Calculated properties

Q: What does HISS give for intermetallic Pt2CoAl3 (P4/mmm) (uniaxial strain ε = +1.5% along [110]) (remark: without LO-TO splitting)?
A: The highest Γ-point phonon frequency is 405 cm-1.

Q: What does DFT-HSE06 give for the iron germanide Fe3Ge (Fm-3m) (+3% biaxial strain parallel to (110)) (remark: doubtful: the cells may be in different spin or electronic states, so their differences needn't come from the stated change)?
A: The density of states within about 0.2 eV of the Fermi energy is 0.357 states/eV per atom, the spin polarization near the Fermi level is -35.71 %, the largest local magnetic moment (spin contribution) is 2.963 μ_B, the E(ε) − E(0) is -44.65 meV per atom and the mean in-plane stress σ∥ (positive = tensile) is 1.417 GPa.
When unstrained Fe3Ge (Pm-3m) is measured, the ordered moment is 2.2 μB (for Fe, by magnetisation measurements).

Task: estimate the BLYP result for Sr2NaLaIr (P4/mmm).
Answer: E_f -0.38 eV per atom

Task: estimate the PET-MAD-S 1.6 (machine-learned potential) result for Hf2PbC (P63/mmc) (+1.5% biaxial strain in the (0001) plane).
Answer: average volume per atom 18.3 A^3/atom

Task: estimate the DFT-PBEsol result for ordered K2S0.5Se0.5 (R-3m).
Answer: a-axis length 5.267 angstrom, c 25.80 angstrom, theoretical density 2.150 g/cm³ and ⟨dNN⟩ 3.189 angstrom

Q: What does HISS+SOC give for Zn2Cd4Se5Te (P3m1) (2 GPa)?
A: The theoretical band-gap energy is 0.78 eV.

Q: What does DFT-HSE06 give for intermetallic PdPt3Al8 (Pm-3m)?
A: The theoretical band-gap energy is 0.00 eV.

Task: estimate the SCAN0 result for Hg2MgSe2Te (Imm2).
Answer: theoretical minimum direct band gap 1.566 eV

Q: What does DFT-r2SCAN give for cubic Hf3N4 (I-43d) (uniaxial strain ε = +3% along [110])?
A: The total (electronic + ionic) dielectric constant is 44.2.
In experiments on Hf3N4 (amorphous), the static permittivity is 30 (film, grown by atomic layer deposition).

Q: What does vdW-DF-cx give for ordered Mg0.5Cd0.5Se (P-4m2)?
A: The average volume per atom is 27.4 A^3/atom.

Task: estimate the DFT-PBEsol result for the lithium gold bismuth chloride LiAu2BiCl6 (R-3).
Answer: E_f -0.74 eV per atom

Task: estimate the DFT-r2SCAN result for the platinum silver sulfide Pt2AgS3 (P-3m1) (remark: doubtful).
Answer: CBM effective mass 0.27 m0